DFT results

crystal	symmetry	case	experimental value	theory	remark	result
Li3S4V	P-43m	-	-	GGA-PBEsol	-	G_VRH 6.16 GPa; Young's modulus (Voigt–Reuss–Hill average) 15.86 GPa; elastic tensor component C11 32.31 GPa; elastic tensor component C12 2.49 GPa; elastic tensor component C44 3.08 GPa
wurtzite aluminum nitride	-	+2.4% shear, axes [0001] and [11-20]	-	MACE-MPA-0 (machine-learned potential)	-	energy difference ΔE with respect to the unstrained lattice 1.952 meV atom⁻¹; shear component of the stress tensor 2.439 GPa
K5LiSe3	P-62m	-	-	HSE	-	calculated lowest direct band-gap energy E_dir 2.311 eV
GeSi3	R3m	(0001) in-plane biaxial strain of -0.75%	-	GGA-PBEsol	-	out-of-plane strain normal to (0001) 0.326 %
B2 CoFe	Pm-3m	at 4.5 GPa	CoFe (Pm-3m) at ambient pressure: ordered moment = 2.8 μB (for Fe, ordered alloy, approximate, neutron diffraction and magnetization)	LDA	-	DOS within ~0.2 eV of E_F 0.941 states/eV per atom; ⟨v_F⟩ 3.105 10⁵ m/s; spin polarization near E_F -65.30 %; largest on-site spin moment 2.508 μ_B
CdRuP2	R3m	-	-	GGA-PBEsol	doubtful: the average over energy may be far from the value at the Fermi level itself, and can even change the other way	DOS within ~0.2 eV of E_F 0.798 states/eV per atom
PbTiCSn	Pmm2	at 3 GPa	-	GGA-PBEsol	doubtful	⟨v_F⟩ 4.108 10⁵ m/s
Ge4HfSnO8	P2/m	-	-	r²SCAN	-	calculated energy band gap 1.8 eV
NbSeTe	P-3m1	-	-	WC	-	DOS within ~0.2 eV of E_F 0.988 states/eV per atom
Co2PdPt	P4mm	-	-	SevenNet-l3i5 (machine-learned potential)	-	elastic tensor component C44 97.10 GPa
layered LCO	R-3m	(0001) biaxial strain, ε_∥ = +3%, ε_⊥ = 0	unstrained LiCoO2 (rhombohedral layered, R-3m): highest zone-centre phonon = 595 cm⁻¹ (Raman spectroscopy)	GGA-PBE	without LO-TO splitting	highest Γ-point phonon frequency 538 cm-1
Nb2MoVO8	Pm	+2% uniaxial strain along [100]	-	BLYP	-	DOS within ~0.4 eV of E_F 0.514 states/eV per atom; spin polarization near E_F 18.84 %; largest on-site spin moment 1.136 μ_B
bismuth titanate (Bi4Ti3O12)	C2/m	-	-	LDA	-	calculated lowest direct band-gap energy E_dir 2.188 eV
C4Si3Sn	P-43m	+0.5% uniaxial deformation along [111]	-	LDA	-	average volume per atom 11 A^3/atom
WC-type tungsten mononitride	-	-	-	GGA-PBEsol	-	elastic tensor component C13 282.7 GPa; elastic tensor component C33 752.0 GPa; elastic tensor component C44 128.1 GPa; polycrystalline Poisson's ratio ν (Hill average) 0.304; longitudinal sound velocity v_l (polycrystalline) 6.305 km/s; transverse sound velocity v_t of the polycrystalline aggregate 3.344 km/s
Al2NbNi9	P4/mmm	-1.5% uniaxial deformation along [100]	-	GGA-PBEsol	-	average volume per atom 11 A^3/atom
AuSbSn8	C222	(001) in-plane biaxial strain of +1.5%	-	LDA	-	DOS within ~0.2 eV of E_F 0.491 states/eV per atom
CoRh	P-6m2	(0001) in-plane biaxial strain of +2%	-	GGA-PBE	-	net spin moment 1.3 μ_B/atom
InLa3Si	Pm-3m	-	-	GGA-PBEsol	-	calculated energy band gap 0.0 eV
CuMn2NiSb2	R3m	-	-	SCAN	doubtful: it includes the strain energy of another functional's geometry	heat of formation -0.3 eV per atom
PbSeTeZn	P3m1	-	-	GGA-PBEsol	-	average volume per atom 33 A^3/atom
1T-tantalum disulfide	-	-	TaS2 (Fmm2): volume = 35.06 Å³/atom (diffraction)	PBE+D3(BJ)	-	average volume per atom 19 A^3/atom
PtSe4Sn	-	atomically thin sheet	-	PBE0@PBE	-	calculated energy band gap 2.2 eV
GeIn2O6Zn	R-3	-	-	GGA-PBE	-	average volume per atom 12 A^3/atom
MoTi	Cmmm	(001) biaxial strain, ε_∥ = +1%, ε_⊥ = 0	-	GGA-PBEsol	-	DOS within ~0.2 eV of E_F 1.213 states/eV per atom; ⟨v_F⟩ 4.368 10⁵ m/s
Cd4Se3Te	P3m1	+3% uniaxial deformation along [0001]	-	LDA	-	average volume per atom 29 A^3/atom
sodium bismuth sulfide (NaBiS2)	I41/amd	(001) biaxial strain, ε_∥ = +3%, ε_⊥ = 0	NaBiS2 (alloy, Fm-3m): band gap = 1.4 eV (nanostructure, optical absorption)	HSE06@PBE	-	calculated energy band gap 1.3 eV
Mg4SnSiO8	F-43m	-2.4% biaxial strain in the (001) plane, other dimensions held	-	GGA-PBEsol	-	energy difference ΔE with respect to the unstrained lattice 15.24 meV atom⁻¹; half-trace of the in-plane stress tensor (compression negative) -9.881 GPa
BaCa2O12SrTi4	I4/mmm	(001) in-plane biaxial strain of +2%	-	GGA-PBE	doubtful	hole effective mass m_h* harmonically averaged over directions 1.284 m_0; energy difference ΔE with respect to the unstrained lattice 9.962 meV atom⁻¹
HfNbS4	-	atomically thin sheet, isotropic in-plane strain of +1%	-	LDA	-	DOS within ~0.2 eV of E_F 0.394 states/eV per atom; energy difference ΔE with respect to the unstrained lattice 2.244 meV atom⁻¹; average in-plane stress σ_2D (+ tensile, − compressive) 1.065 N/m
NbReS2Se2	P3m1	-	-	LDA	doubtful: it includes the strain energy of another functional's geometry	heat of formation -0.7 eV per atom
Cu2NiSn	Amm2	(001) in-plane biaxial strain of -2%	-	GGA-PBEsol	-	longest Sn–neighbour distance in the first coordination sphere 2.733 Å; out-of-plane strain normal to (001) 2.424 %